Computed values

| Crystal | Space group | System | Method | Remark | Result | experiment |
|---|---|---|---|---|---|---|
| H4NiO2Br2 | C2/m | - | DFT-PBEsol | - | mean distance from the Ni site to its 2 nearest neighbours 1.994 Å | - |
| orthorhombic BaAg₂Bi₄ | Cmmm | - | rev-vdW-DF2 | - | volume 30.3 Å³/atom | - |
| PMCA CZTS | - | - | DFT-r2SCAN | - | energy of formation -0.58 eV/atom | Cu2ZnSnS4 (I-4): formation enthalpy -468 kJ/mol (at 298 K, by reaction calorimetry from simple sulphides) |
| trigonal HfZrSe₂Te₂ | P3̄m1 | +1% biaxial strain in the (0001) plane, other dimensions held | N12 | - | density of states within about 0.4 eV of the Fermi level 0.244 states/eV per atom | - |
| monoclinic RhPd₃ | C2/m | - | DFT-PBEsol | - | shortest distance from Rh to another atom 2.694 Å | - |
| monoclinic TiMnTe₄ | C2/m | - | r2SCAN+rVV10 | - | energy of formation -0.60 eV/atom | - |
| orthorhombic AsNiO₃ | Pnma | - | DFT-HSE06 | not the ground state | largest spin moment on one atom 1.693 μB | - |
| orthorhombic HfMoW₂Si₄ | Pmmm | - | OFR2 | - | density of states within about 0.2 eV of the Fermi level 0.575 states/eV per atom | - |
| hexagonal Ag₂Sn₃ | P6₃/mmc | - | PET-OMAD-S (machine-learned potential) | - | lowest optical phonon at the zone centre (negative if imaginary) 27.50 cm⁻¹ | - |
| tetragonal SnGe₂SiSe₈ | P4̄ | +0.5% biaxial strain in the (100) plane | DFT-r2SCAN | - | energy relative to the unstrained cell 0.194 meV/atom; mean in-plane stress, positive in tension 0.248 GPa | - |
| orthorhombic BaCu₂SiSe₄ | I222 | -0.8% uniaxial strain along [100] | DFT-PBEsol | - | volume 24.2 Å³/atom | - |
| orthorhombic PbBrCl (lead bromochloride) | Cmmm | on the lattice of CaBrCl | DFT-r2SCAN | - | hole mass (harmonic mean over directions) 0.780 m_e | - |
| trigonal PoBiBr | P3m1 | - | rev-vdW-DF2 | - | elastic constant C33 31.67 GPa; elastic constant C44 13.82 GPa; Poisson's ratio (Hill average) 0.276 | - |
| monoclinic zirconium dioxide | P2₁/c | -4.5% uniaxial strain along [001], other dimensions held | DFT-r2SCAN | doubtful | hole mass (harmonic mean over directions) 1.757 m_e | - |
| tetragonal Ti₅In₄Si | P4/mmm | - | MACE-MPA-0 (machine-learned potential) | - | lowest optical phonon at the zone centre (negative if imaginary) 48.83 cm⁻¹ | - |
| hexagonal CrPdP | P6̄2m | spins up-up-down | DFT (LDA) | - | theoretical band gap 0.00 eV | - |
| cubic CaF₂ (calcium fluoride) | Fm3̄m | -0.5% uniaxial strain along [111] | DFT-PBEsol | - | volume 13.3 Å³/atom | unstrained CaF2 (Fm-3m): volume 13.59 Å³/atom (diffraction) |
| IrPt2AgAl4 | Pmmm | - | DFT-HSE06 | - | theoretical band gap 0.00 eV | - |
| COS | R3m | at 3 GPa | rVV10 | without LO-TO splitting | top optical phonon 1958 cm-1 | COS (R3m): highest zone-centre phonon 2004 cm⁻¹ (film, 65 K, infrared transmission at normal incidence) |
| orthorhombic LaLu₅IrS₂ | Amm2 | - | MS-PBEl | - | density of states within about 0.2 eV of the Fermi level 0.868 states/eV per atom | - |
| tetragonal Mo₅Ge₃ | I4/mcm | +2.25% shear strain between [100] and [001] | DFT-HSE06 | - | theoretical band gap 0.00 eV | unstrained Mo5Ge3 (I4/mcm): band gap 0 eV (metallic, no gap) |
| monoclinic RuPd₂NiSi₄ | Pm | - | optB88-vdW | - | density of states within about 0.4 eV of the Fermi level 0.272 states/eV per atom | - |
| rhombohedral TaNbV₂O₆ | R3 | spins alternating (0001) planes | DFT-r2SCAN | - | net moment 0.20 μB/atom | - |
| Ta2HfS2Se4 | P3m1 | at 3 GPa | r2SCAN+D3(BJ) | - | density of states within about 0.2 eV of the Fermi level 0.537 states/eV per atom | - |